Computed values

Within hybrid DFT (HSE06), Pb2I3Br (P63mc) is found to have a calculated Eg (direct) of 2.96 eV, a calculated energy gap including spin-orbit interaction of 2.15 eV and a calculated direct band gap with SOC of 2.15 eV.
As measured, Ba3SiO (orthorhombic inverse perovskite, Pnma) has a band gap of 0.62 eV (ceramic, 300 K, diffuse reflectance). Within hybrid DFT (HSE06), Ba3SiO (No. 74) is found to have a calculated Eg (direct) of 0.33 eV, a calculated energy gap including spin-orbit interaction of 0.34 eV and a calculated direct band gap with SOC of 0.34 eV.
Within hybrid DFT (HSE06), the vanadium fluoride VF4 (No. 12) is found to have a calculated Eg (direct) of 4.17 eV.
the strontium yttrium platinum oxide SrY2PtO5 (No. 127) was studied in DFT (r2SCAN), where its calculated Eg (direct) equals 3.26 eV and its calculated energy gap including spin-orbit interaction equals 3.07 eV.
the magnesium manganese oxide MgMn2O4 (No. 9) was studied in hybrid DFT (HSE06), where its calculated Eg (direct) equals 2.22 eV.
the bismuth cobalt oxide BiCo3O8 (No. 4) was studied in hybrid DFT (HSE06), where its calculated Eg (direct) equals 2.09 eV and its calculated energy gap including spin-orbit interaction equals 2.02 eV.
C10H6Cl6CoN2 (No. 117) was studied in hybrid DFT (HSE06), where its calculated Eg (direct) equals 3.99 eV.
the magnesium manganese niobium oxide MgMn6Nb4O18 (No. 143) was studied in hybrid DFT (HSE06), where its calculated Eg (direct) equals 1.36 eV.